Simulation summary

crystal, symmetry, case, method, remark, result, measured
ScGaYAlN4, Pm, -, r2SCAN, -, lattice constant a 5.135 Å; lattice constant b 3.402 Å; lattice constant c 6.084 Å, -
InAlSe3, R3c, -, PET-OMat-S+D3(BJ) (machine-learned potential), -, shear modulus (Hill average) 27.61 GPa; Young's modulus (Hill average) 73.14 GPa; elastic constant C11 116.8 GPa; elastic constant C12 58.20 GPa; elastic constant C13 43.08 GPa; elastic constant C33 106.2 GPa, -
CsRbSCl6, F-43m, "selenium on the sulfur site (SeS), 1 of 4 replaced", PBE, doubtful: it includes the strain energy of another functional's geometry, substitution energy -1.22 eV, -
K6Cl5Br, P2/m, "(1 1 0)-oriented surface, 7.9 Å thick film", PBE+D3, -, electron affinity 1.94 eV, -
HfZrSi2O8, I-4, "indium on the silicon site (InSi) (site 1 of 2), 1 of 4 replaced", PBEsol, -, net spin moment of the cell 0.999 μB; largest spin moment on one atom 0.102 μB, -
CsCd4As3, C2/m, -, PBEsol, -, volume 27.4 Å³ per atom, "CsCd4As3 (P4/mmm): volume 27.29 Å³/atom (200 K, diffraction)"
Sn2GeSi, P3m1, "antimony on the tin site (SbSn) (site 3 of 4), 1 of 16 replaced", PBEsol, -, density of states within about 0.4 eV of the Fermi level 0.172 states/eV per atom, -
Sr4HfZr3O12, P4/m, -, PBEsol, -, density 6.042 g/cm³; mean distance to the nearest neighbour 2.179 Å; lattice constant a 5.735 Å; lattice constant c 8.311 Å; mean distance from Hf to its 6 nearest neighbours 2.068 Å; mean distance from Zr to its 6 nearest neighbours 2.085 Å, -
MnFeNi2, I-4m2, "(100) surface, 7.1 Å film", r2SCAN, -, work function 4.25 eV, -
CuPt-ordered Ga2AsSb, R3m, -, PBE, doubtful, density of states within about 0.2 eV of the Fermi level 0.021 states/eV per atom, -
CuHFCl, R3m, "Pb substituting for Cu, under -1% of biaxial strain in the (0001) plane (on the ordered crystal's own axes), 1 in 8", PBE0, doubtful, calculated widest gap near the Fermi level 1.530 eV; net spin moment of the cell 1 μB, -
VPd3Ni2Si3, Amm2, -, PBEsol, -, density of states within about 0.4 eV of the Fermi level 0.694 states/eV per atom; spin polarisation near the Fermi level -4.58 %; largest spin moment on one atom 0.844 μB, -
NbS2, P42/mnm, "(001) surface, 8.2 Å film", vdW-DF-C09, doubtful: it includes the strain energy of another functional's geometry, surface energy 1.13 J/m², -
Mg5Se2Te3, C2/m, "(1 0 0)-oriented surface, 13.7 Å thick film", PBE, -, surface energy 0.33 J/m², -
GaAl2BN4, Fmm2, -, PBE, -, lattice constant a 5.997 Å; lattice constant b 12.02 Å; lattice constant c 8.556 Å, -
Ti2CSn MAX phase, P63/mmc, "Ta substituting for Ti, 6.25% Ta", PBE, -, density of states within about 0.4 eV of the Fermi level 0.521 states/eV per atom, -